Simulation summary

Within rSCAN, KScHfSnO6 in Pm, No. 6 is found to have a conduction-band effective mass of 0.48 m0.
HfScW2V2 in Imm2, No. 44 was studied in PET-MAD-S 1.6 (machine-learned potential), where its G_VRH equals 62.92 GPa, its E_VRH equals 165.7 GPa, its ω_max(Γ) of the simulation cell equals 303.9 1/cm, its VRH Poisson's ratio equals 0.317, its aggregate compressional wave velocity VP equals 4.608 km s⁻¹ and its polycrystalline transverse sound velocity equals 2.386 km s⁻¹.
Within TPSS, Ga(Zn) in BaZn2P2 in I4/mmm, No. 139 (25% Ga) is found to have a DOS within ~0.4 eV of EF of 0.232 states/eV per atom.
The (001) surface of monoclinic aluminium niobate (18.7 Å film) was studied in SevenNet-l3i5 (machine-learned potential), where its E_surf equals 0.68 J/m2.
The (001) surface of rock-salt aluminium arsenide (10.6 Å film) was studied in PBE, where its computed bandgap equals 0.00 eV. Experimentally, bulk AlAs (F-43m) has a band gap of 2.16 eV.
Within PBE+rVV10L, the (110) surface of AuIn in P4/mmm, No. 123 (10.7 Å film) is found to have a work function of 4.46 eV.
Within PBEsol, a neutral O vacancy (site 4 of 5) in K2TaNbO6 in Pm (30-atom cell) (remark: doubtful) is found to have a total spin moment per cell of 0.371 μB and a highest spin moment of any atom of 0.065 μB.
Within r2SCAN, the (100) surface of ordered Si0.5Ge0.5 in Iba2, No. 45 (6.8 Å film, hydrogen-capped) is found to have a surface energy referenced to the bulk and molecular H2 of 0.124 J/m2.
Within PBEsol, CaMg3O4 in Pm-3m, No. 221 is found to have an E_mix (ref. CaO and MgO, both Fm-3m) of 132.3 meV per atom.
The (110) surface of B2 CoFe in Pm-3m, No. 221 (6.0 Å film) was studied in r2SCAN, where its DOS within ~0.2 eV of EF equals 0.601 states/eV per atom, its electron spin polarization in an energy window around EF equals -51.62 % and its highest spin moment of any atom equals 3.066 μB.
Neutral Vac(Ti) in tetragonal strontium titanium oxide (40-atom cell, from the pure elements) was studied in PBEsol, where its defect formation energy equals 15.27 eV.
Within PBEsol, neutral Vac(Ru) (next to 8 Al, 3 Cu and 3 Ru) in RuCuAl2 in Amm2, No. 38 (24-atom cell) is found to have a mean radial displacement of the defect's first coordination shell (positive outward) of -0.025 Å and a largest displacement magnitude among host-lattice atoms of 0.081 Å.
Within rigid-ion Morse (force field), SnSiO4 in Cmmm is found to have a G_VRH of 118.3 GPa and an E_VRH of 308.1 GPa.
The (11-20) surface of Al5P3N2 in R3m, No. 160 (5.4 Å film) was studied in HSE06, where its computed direct band gap equals 1.415 eV.
A (110)-oriented film of disilicon dinitride oxide (about 9 Å thick, with P for the outermost N) was studied in HSE06@PBE, where its computed direct band gap equals 2.948 eV.
Within vdW-DF-C09, neutral Vac(W) (site 2 of 2) in ordered W0.75Mo0.25Si2 in Cmmm, No. 65 (36-atom cell, from the pure elements) (remark: doubtful: it includes the strain energy of another functional's geometry) is found to have a defect formation energy of 3.27 eV.